Formula  Symmetry  Case  Functional  Remark  Result  experiment
Ni3Pd4  C2/m  -  r²SCAN  -  largest atomic moment 1.06 μB; magnetisation 0.49 T; size of the spin polarisation at Fermi level 73 %; lead of parallel spins over the best other order 41 meV per magnetic atom  -
PdRb2H4  No. 136  -  derived from HSE06, and from the study of self-trapping (r2SCAN, with the carrier's self-interaction removed)  -  calculated band gap less the depth of the self-trapped hole's level 2.13 eV  -
BiOS  No. 139  interstitial hydrogen atom  the study of a defect (r2SCAN+rVV10, against HSE06's band edges)  -  defect's formation energy in mid-gap, under the growth that favours it 1.16 eV  -
TlAg3F6  P21/c  -  r2SCAN+rVV10  -  volume 14.8 Å³/atom  -
CsH2S3  No. 1  -  HSE06  -  calculated least direct gap 3.20 eV; calculated band gap with spin-orbit coupling 3.20 eV  -
Rh2LiO4  No. 10  (001) facet  RPBE  relaxed again to a c axis 8% longer than its try's  adsorption energy of O by RPBE 3.52 eV  -
Bi2Li3NaCs2  No. 160  -  r2SCAN+rVV10  -  net moment 0.00 μB/atom  -
Y4Ba3O9  No. 146  -  r²SCAN  -  bulk modulus 112 GPa  -
Fe3Ga4  C2/m  -  r²SCAN  -  largest atomic moment 2.54 μB; magnetisation 0.00 T; size of the spin polarisation at Fermi level 0.00 %; lead of parallel spins over the best other order -9 meV per magnetic atom  ordered moment 1.38 μB (base-centered monoclinic, powder, for Fe, Moessbauer spectroscopy), net moment 0.643 μB/atom (at a low temperature, from the saturation magnetisation, on a single crystal)
Ga3Pt2Li2Si  No. 115  -  r²SCAN  -  shear modulus 38 GPa; Young's modulus 104 GPa  -
witherite (barium carbonate)  -  -  r²SCAN  -  volume 15.3 Å³/atom  volume 15.19 Å³/atom (diffraction)
MoAlZnO4  No. 160  -  r²SCAN  -  electronic permittivity by r2SCAN 4.90  -
Al5Ti2Ge  No. 115  (112) facet  RPBE  -  adsorption energy of N by RPBE -1.46 eV  -
TlIn16Se7S16  Pmm2  -  HSEsol  -  calculated band gap with spin-orbit coupling 1.03 eV; density 4.30 g/cm³; energy above competing phases 79 meV/atom  -
SnNa2S3  No. 12  -  r²SCAN  -  volume 21.1 Å³/atom  -
Sn3Cu3Co4Hf4Sc3Sb4  No. 44  -  r²SCAN  -  energy of formation -0.64 eV/atom  -
CsMg2SbTe  P-3m1  -  HSE06+D3  -  volume 34.0 Å³/atom  -
V11Se16  P-1  -  PBEsol  -  bulk modulus 82 GPa  -
TiBiSbO6  No. 149  -  r2SCAN+rVV10  -  energy of formation -2.15 eV/atom  -
Al6Zn2Cu3Li2NaS14  No. 21  -  HSE06  -  volume 19.7 Å³/atom  -
Ba7Hf4Nb2O18N  I4/mmm  -  r²SCAN  -  net moment 0.02 μB/atom  -
HfCdCs2S4  No. 70  -  r2SCAN+rVV10  -  bulk modulus 18 GPa  -
cerium monosilicide  No. 141  -  r²SCAN  -  net moment 0.00 μB/atom  CeSi (orthorhombic FeB-type, Pnma): saturation moment per atom 0.875 μB (single crystal)
Sn15PbBe8Mg8P32  No. 81  -  r2SCANh  -  energy of formation -0.33 eV/atom  -
2H-vanadium(IV) sulfide  -  -  r2SCAN+rVV10  -  density 3.62 g/cm³; energy above competing phases 13 meV/atom; cohesive energy 4.75 eV/atom  -
NaGe30MoTe8Se24  No. 160  (10-11) facet  r2SCAN+rVV10  -  surface energy 0.35 J/m2  -
wurtzite-stannite copper zinc silicon selenide  -  interstitial hydrogen atom  the study of a defect in HSE06 (with r2SCAN's lattice and size correction)  -  defect's donor level by HSE06, below the conduction-band bottom 1.02 eV; defect's acceptor level by HSE06, above the valence-band top 0.72 eV; defect's deepest level by HSE06, from the nearer band edge 0.72 eV; formation energy of interstitial H⁺ at the valence-band top, from H2 gas, by HSE06 1.31 eV  -
Ca2Sr2Ba2H7Cl4F  No. 49  -  HSE06  -  calculated band gap with spin-orbit coupling 2.78 eV  -
V4Ta2O15  No. 85  -  r²SCAN  -  energy of formation -2.68 eV/atom  -
Ir2FeTi  No. 225  (110) facet  r²SCAN  -  surface energy 1.98 J/m2  -
thallium(I) hexafluoroantimonate  No. 148  (10-10) facet  r2SCAN+rVV10  -  surface energy 0.24 J/m2  -
Mg2V4O9  C2/c  -  r²SCAN  -  shear modulus 96 GPa; Young's modulus 248 GPa  -